At the PET-MAD-S 1.6 (machine-learned potential) level, TiSi5N8 (space group I-4) shows a bulk modulus of 238 GPa. In the lab, Sn3N4 (Fd-3m) shows a bulk modulus of 158 GPa (powder, high-pressure X-ray diffraction in argon). According to PET-OMat-S (machine-learned potential), beta-Sn3N4 has a bulk modulus of 110 GPa.